Formula, Space group, System, Theory, Remark, Result, experiment
Br6GeSbTl, P312, -, PBEsol, -, energy of formation -0.77 eV per atom, -
D019 Fe3Sn, P6_3/mmc, "ε_[1-100] = -1%, uniaxial", PBEsol+SOC, -, net moment 1.74 μB per atom, "Fe3Sn (P63/mmc): net moment 1.7 μB/atom (at 2 K, by SQUID magnetometry, on a single crystal)"
LaPdRhY, Amm2, -, PET-OMat-S (machine-learned potential), -, bulk modulus 77 GPa, -
AuC8CuN6, Cm, -, rVV10, doubtful: it relaxed to a cell whose proportions differ from the given one's by over 8%, volume 14.7 Å³ per atom, -
orthorhombic SSn, Pnma, (010) plane strained biaxially by -2.4%, PET-OMat-S (machine-learned potential), -, volume 24.8 Å³ per atom, unstrained SSn (Pnma): volume 24.31 Å³/atom (diffraction)
Co7Mn, Fm-3m, -, r2SCAN, -, lowest optical phonon at the zone centre (negative if imaginary) 124.3 cm⁻¹, -
LiNa3O4Sr2, Cm, -, RS-DDH, -, computed band gap 5.67 eV, -
Rb3AuC4N4, R3c, -, r²SCAN+D3(BJ)-ATM, -, mean electronic relative permittivity 2.531; long-wavelength refractive index (mean over directions) 1.591; birefringence (extraordinary less ordinary index) -0.009, -
Ag2BaP2, I4/mmm, at the lattice parameters of BaCu2P2, r2SCAN, -, density of states within about 0.2 eV of the Fermi level 0.463 states/eV per atom, -
Tl2VF6, Fm-3m, -, PBEsol, "doubtful: the average over energy may be far from the value at the Fermi level itself, and can even change the other way", density of states within about 0.2 eV of the Fermi level 0.871 states/eV per atom, -
C4MoVW2, R3m, -, HSE06, -, energy of formation 0.07 eV per atom, -
Pt8Ni2ZnHg, I4/mmm, -, PBEsol, -, density of states within about 0.4 eV of the Fermi level 1.005 states/eV per atom; spin polarisation near the Fermi level -19.65 %; largest spin moment on one atom 0.789 μB, -
SrHfN2, P4/nmm, -, r2SCAN, without LO-TO splitting, top optical phonon 750 cm⁻¹, -
BaSrCuO2Se, I4/mmm, -, HSE06, -, density of states within about 0.4 eV of the Fermi level 0.218 states/eV per atom, -
SrYSi, P4/nmm, on the lattice of SrYGa, r2SCAN, -, computed band gap 0.00 eV, -
antiperovskite BiMg3N, -, -, r2SCAN, -, volume 16.9 Å³ per atom, -